First-principles data

Within HSE06, Sc$_{3}$AsTe$_{3}$ [P2$_{1}$/m, No. 11] is found to have a formation enthalpy of -1.4 eV per atom.
MgIn$_{2}$S$_{4}$ [P4$_{1}$22, No. 91] was studied in HSEsol, where its formation enthalpy equals -1.0 eV per atom.
Within r²SCAN, Mg$_{2}$SnO$_{4}$ [P$\bar{3}$m1, No. 164] is found to have a formation enthalpy of -2.3 eV per atom.
Within r2SCAN+U, ZnSO4 [Cmcm] is found to have a formation enthalpy of -1.7 eV per atom. Measurements on ZnSO4 (Pnma) find a formation enthalpy of -983 kJ/mol (powder, standard thermochemical table).
Within r²SCAN, CuO8W2Y [P2/c, no. 13] is found to have a formation enthalpy of -2.5 eV per atom.
Sr$_{2}$YTaO$_{6}$ [I4/m, No. 87] was studied in HSE06, where its formation enthalpy equals -3.3 eV per atom.
Ti$_{2}$Si [I4/mmm, No. 139] was studied in r²SCAN, where its formation enthalpy equals -0.4 eV per atom.
Pt$_{2}$InSe$_{3}$ [P$\bar{3}$m1, No. 164] was studied in r2SCAN+rVV10, where its formation enthalpy equals -0.5 eV per atom.
SmCu2Ge2 [I4/mmm] was studied in r²SCAN, where its formation enthalpy equals -0.6 eV per atom.
Within r²SCAN, Y$_{2}$Rh$_{3}$In$_{5}$ [Cmc2$_{1}$, No. 36] is found to have a formation enthalpy of -0.7 eV per atom.
Within r²SCAN, Sr$_{3}$ZnTa$_{2}$O$_{9}$ [P$\bar{3}$m1, No. 164] is found to have a formation enthalpy of -3.1 eV per atom.
Within r²SCAN, AgCu$_{2}$SbS$_{4}$ [Pmn2$_{1}$, No. 31] is found to have a formation enthalpy of -0.3 eV per atom.
LiNiBO$_{3}$ [C2/c, No. 15] was studied in r2SCAN+U, where its formation enthalpy equals -2.1 eV per atom.
Within r²SCAN, Ca$_{3}$ScPd$_{4}$ [Pmmm, No. 47] is found to have a formation enthalpy of -0.7 eV per atom.
Within optB86b-vdW, Bi$_{3}$InS$_{6}$ [R3m, No. 160] is found to have a formation enthalpy of -0.4 eV per atom.
Within r2SCAN+rVV10, AuTh$_{4}$Se$_{3}$ [I4/mmm, No. 139] is found to have a formation enthalpy of -1.5 eV per atom.
RbAg$_{2}$In$_{9}$ [I4$_{1}$/amd, No. 141] was studied in r²SCAN, where its formation enthalpy equals -0.1 eV per atom.
Re$_{12}$Os$_{17}$ [I$\bar{4}$3m, No. 217] was studied in r²SCAN, where its formation enthalpy equals 0.2 eV per atom.
chalcopyrite CdSnP2 [I-42d] was studied in HSE06, where its formation enthalpy equals -0.2 eV per atom. Experiment gives CdSnP2 (I-42d) a formation enthalpy of -89.8 kJ/mol.
Within r²SCAN, AgZn$_{2}$InS$_{4}$ [I$\bar{4}$, No. 82] is found to have a formation enthalpy of -0.8 eV per atom.
NaCu$_{4}$Sb$_{2}$ [R$\bar{3}$m, No. 166] was studied in rev-vdW-DF2, where its formation enthalpy equals -0.1 eV per atom.
Within r²SCAN, W$_{2}$SiB$_{2}$ [Cmmm, No. 65] is found to have a formation enthalpy of -0.1 eV per atom.
Within r²SCAN, Cu$_{2}$CdSnTeS$_{3}$ [Cm, No. 8] is found to have a formation enthalpy of -0.4 eV per atom.
CuScSe$_{2}$ [C2/m, No. 12] was studied in r²SCAN, where its formation enthalpy equals -1.3 eV per atom.
BaTa$_{4}$O$_{6}$ [P4/mmm, No. 123] was studied in r2SCANh, where its formation enthalpy equals -2.7 eV per atom.
Within r²SCAN, Al$_{2}$SiTe [I$\bar{4}$2d, No. 122] is found to have a formation enthalpy of -0.2 eV per atom.
Within r²SCAN, La$_{3}$BiO$_{6}$ [R$\bar{3}$, No. 148] (spin-paired calculation) is found to have a formation enthalpy of -3.1 eV per atom.
Within r2SCAN+U, Zn3In2Te6 [C2] is found to have a formation enthalpy of -0.5 eV per atom.
Within r2SCAN+rVV10, CsPt$_{2}$Te$_{3}$ [R$\bar{3}$m, No. 166] is found to have a formation enthalpy of -0.7 eV per atom.
Within r²SCAN, MnPt$_{2}$Se$_{6}$ [P$\bar{3}$1m, No. 162] is found to have a formation enthalpy of -0.5 eV per atom.
Within r²SCAN, PrRe$_{2}$Si$_{2}$ [Imma, No. 74] is found to have a formation enthalpy of -0.6 eV per atom.
GaGeTe [R-3m] was studied in r2SCAN+D4, where its formation enthalpy equals -0.3 eV per atom.